## TiCo2Pt (space group P4/mmm)
DFT-r2SCAN results
remark: doubtful
magnetic moment per atom: 0.5 μ_B/atom

## VZrPtS6 (space group P3m1), keeping the HfZrPtS6 lattice
HSEsol results
magnetic moment per atom: 0.1 μ_B/atom

## MgFeF6 (space group R-3), +2.4% biaxial strain in the (0001) plane, other dimensions held
DFT-r2SCAN results
remark: doubtful: two programs disagree under PBEsol
magnetic moment per atom: 0.5 μ_B/atom

## VAu (space group P4/nmm), keeping the TiAu lattice
DFT (LDA) results
magnetic moment per atom: 0.2 μ_B/atom

## In2CrN3 (space group C2/m)
DFT-PBEsol results
magnetic moment per atom: 0.0 μ_B/atom

## Heusler MnFe2Si, +1.5% strain applied along the [001] axis
MS0 results
magnetic moment per atom: 0.7 μ_B/atom
measured: unstrained MnFe2Si (Fm-3m): saturation moment per atom = 0.55 μB (polycrystal, 3 K, vibrating sample magnetometry)

## MnCoNi4 (space group Pmm2), at 20 GPa
PBEsol+SOC results
magnetic moment per atom: 1.0 μ_B/atom

## CoWF6 (space group R-3)
DFT-HSE06 results
magnetic moment per atom: 0.1 μ_B/atom

## TaCo2Ga (space group I4/mmm)
DFT-PBEsol results
magnetic moment per atom: 0.5 μ_B/atom

## NdScSi (space group I4/mmm)
DFT-PBEsol results
magnetic moment per atom: 1.3 μ_B/atom

## FeC2N2S2 (space group C2/m), +0.75% uniaxial strain along [100]
BEEF-vdW results
remark: not the ground state
magnetic moment per atom: 0.6 μ_B/atom

## ordered CrGeS0.5Te1.5 (space group R3m)
DFT (LDA) results
magnetic moment per atom: 1.0 μ_B/atom

## CuC2N2Se2 (space group P-1), keeping the CuC2N2S2 lattice
LDA+U results
magnetic moment per atom: 0.1 μ_B/atom

## half-Heusler VNiSb, at 2.5 GPa
r2SCAN+SOC results
magnetic moment per atom: 0.7 μ_B/atom

## CoAs2O6 (space group P-31m)
DFT-PBEsol results
remark: not the ground state
magnetic moment per atom: 0.3 μ_B/atom

## V4Fe3Co3Al2 (space group I4/mmm)
PBEsol+SOC results
magnetic moment per atom: 0.3 μ_B/atom

## rhombohedral V2O3, (11-20) biaxial strain, ε_∥ = +2%, ε_⊥ = 0
DFT-r2SCAN results
magnetic moment per atom: 0.8 μ_B/atom

## MnZn3Te4 (space group P-42m), +1.6% equibiaxial strain in (110)
vdW-DF2 results
magnetic moment per atom: 0.0 μ_B/atom

## Cs2MoOF5 (space group I4mm), -2.4% biaxial strain in the (001) plane
mBJ results
magnetic moment per atom: 0.1 μ_B/atom

## HfAl2Mn3 (space group P4/mmm), +1.8% shear strain between [100] and [001]
DFT (LDA) results
magnetic moment per atom: 0.9 μ_B/atom

## Cu3Au-type Mn3Ge, +2% equibiaxial strain in (001)
mBEEF results
remark: doubtful: the cell isn't fully relaxed
magnetic moment per atom: 1.8 μ_B/atom
measured: unstrained Mn3Ge (D0_22, I4/mmm): saturation moment per atom = 0.23 μB (298 K, composition Mn3.4Ge)

## LaTiZnGe2 (space group I-4m2)
DFT-PBEsol results
magnetic moment per atom: 0.1 μ_B/atom

## V2Zn5Pt (space group C222)
DFT (LDA) results
magnetic moment per atom: 0.3 μ_B/atom

## MnPd2PtO6 (space group Cmmm), +0.75% equibiaxial strain in (001)
DFT-r2SCAN results
magnetic moment per atom: 0.5 μ_B/atom

## Rh5Co (space group P4/mmm)
DFT (LDA) results
magnetic moment per atom: 0.0 μ_B/atom

## CuNiGe3O8 (space group Cm), -1.5% equibiaxial strain in (100)
BEEF-vdW results
magnetic moment per atom: 0.2 μ_B/atom

## CrNi5 (space group Cmmm), keeping the WNi5 lattice
DFT-HSE06 results
remark: doubtful: the cell isn't fully relaxed
magnetic moment per atom: 1.3 μ_B/atom

## BaFe2SbAs (space group I4mm), on the lattice of BaMn2SbAs
DFT-PBEsol results
magnetic moment per atom: 0.2 μ_B/atom

## CaCo2O6 (space group P-31m)
r2SCAN+rVV10 results
magnetic moment per atom: 0.4 μ_B/atom

## FePd3 (space group R-3m)
DFT-PBEsol results
magnetic moment per atom: 1.1 μ_B/atom
measured: FePd3 (Cu3Au type, Pm-3m): saturation moment per atom = 1.09 μB (0 K, ordered state)

## Mn2Mo (space group Fmmm)
DFT (LDA) results
remark: doubtful
magnetic moment per atom: 1.1 μ_B/atom

## NbReS3Se (space group P3m1)
rVV10+SOC results
magnetic moment per atom: 0.0 μ_B/atom